Simulation summary

| compound | symmetry | case | method | remark | result | lab value |
|---|---|---|---|---|---|---|
| BaCaMgSbP | Cmc2$_1$, #36 | Li on the Mg site (Li$_\text{Mg}$) | hybrid DFT (HSE06) | - | trap level E$_t$ − E$_v$ (0/−) 0.04 eV; trap depth E$_c$ − E$_t$ (0/−) 1.26 eV | - |
| Cu2Al2SeS3 | C2 | (110) surface, ending in Cu over S and Cu, from the bulk band edges | hybrid DFT (HSE06) | - | EA 3.20 eV | - |
| cubic K$_3$Sb | - | Sr on the K site (Sr$_\text{K}$), Wyckoff 8c, x = 0.25, y = 0.25, z = 0.25 | r2SCAN+rVV10 with HSE06 band edges | - | trap level E$_t$ − E$_v$ (+/0) 1.46 eV; trap depth E$_c$ − E$_t$ (+/0) 0.01 eV | - |
| SnGe$_2$As$_3$ | C2/m, #12 | - | r2SCAN+rVV10 | - | E$_f$ -0.04 eV per atom | - |
| (11$\bar{2}$1) intermetallic CaCdSn surface | P$\bar{6}$2m, #189 | CdSn termination above Ca | DFT (r2SCAN) | - | work function 3.61 eV | - |
| K$_3$(CO$_3$)F | R$\bar{3}$c, #167 | vacancy on the F sublattice (V$_\text{F}$) | r2SCAN with HSE06 band edges | - | emission FWHM at room temperature for hole capture in charge state 0 0.58 eV | - |
| monoclinic Ga$_2$O$_3$ | - | F-F pair (F$_\text{O}$–F$_\text{O}$) | DFT (r2SCAN) | at or just beyond a band edge in HSE06 | trap level E$_t$ − E$_v$ (2+/0) 3.36 eV | - |
| 2H-WSe2 | P63/mmc | Cl on Se's site next to Re on W's site | hybrid DFT (HSE06) | shallow levels aren't counted | upper limit of the stable charge-state range 2 e; most negative thermodynamically stable charge state 0 e | - |
| (111) β-SnSe surface | - | SnSe termination above SnSe, from the bulk band edges | hybrid DFT (HSE06) | - | EA 4.15 eV | SnSe (orthorhombic (GeS-type, Pnma)): electron affinity = 4.03 eV ((100) face, photoemission plus optical absorption) |
| strontium tungsten oxide (Sr$_3$WO$_6$) | P2$_1$/c, #14 | small electron polaron | DFT (r2SCAN) | - | E$_{ST}$ 0.40 eV; level position below the CBM 1.38 eV; lattice distortion energy 0.98 eV; activation energy for hopping 0.26 eV | - |
| monoclinic HfO$_2$ | - | Si-Ta pair (Si$_\text{Hf}$–Ta$_\text{Hf}$) | PBE0 | some electrons of Si_Hf–Ta_Hf(-2) may be the host's own | trap level E$_t$ − E$_v$ (−/2−) 5.48 eV | - |
| CaSi(BO$_3$)$_2$ | R$\bar{3}$, #148 | O interstitial (O$_\text{i}$) | r2SCAN with HSE06 band edges | - | trap level E$_t$ − E$_v$ (2+/+) 0.60 eV; trap depth E$_c$ − E$_t$ (2+/+) 7.25 eV; trap level E$_t$ − E$_v$ (+/0) 0.83 eV; trap depth E$_c$ − E$_t$ (+/0) 7.03 eV; trap level E$_t$ − E$_v$ (0/−) 3.45 eV; trap depth E$_c$ − E$_t$ (0/−) 4.40 eV | - |
| intermetallic Ti$_2$Ir$_9$Zn | P4/mmm, #123 | neutral vacancy on the Ir sublattice (V$_\text{Ir}$), Ir-rich growth conditions, 1c site at fractional coordinates (0.5, 0.5, 0) | DFT (r2SCAN) | - | defect formation energy 1.82 eV | - |
| zinc-blende GaAs | F-43m | As on Ga's site next to S on As's site | DFT (r2SCAN) | at or just beyond a band edge in HSE06 | trap level E$_t$ − E$_v$ (+/−) 1.17 eV | - |
| pyrite-type GeN$_2$ | Pa$\bar{3}$, #205 | vacancy on the Ge sublattice (V$_\text{Ge}$) | r2SCAN with HSE06 band edges | - | zero-phonon line (ZPL) for electron capture at q = -3 2.04 eV; Franck-Condon shift d$_{FC}$ for capture of an electron by a center of charge -3 0.26 eV; mean phonon energy of the q → q − 1 electron-capture transition with q = -3 73 meV; Huang–Rhys factor S (lower bound, electron capture, q = -3) 3.5; classical CC-diagram barrier to nonradiative electron trapping by a defect of charge -3 3.11 eV; vertical emission energy for radiative electron capture by the -3 state 1.78 eV | - |
| (001) intermetallic EuPdGa$_3$ surface | Cmcm, #63 | a half layer of EuPdGa termination above 2 Ga | DFT (r2SCAN) | - | change in distance of the outermost Pd atoms from the slab midplane on relaxation -0.43 Å; change in distance of the outermost Ga atoms from the slab midplane on relaxation -0.07 Å; change in distance of the outermost Eu atoms from the slab midplane on relaxation -0.16 Å | - |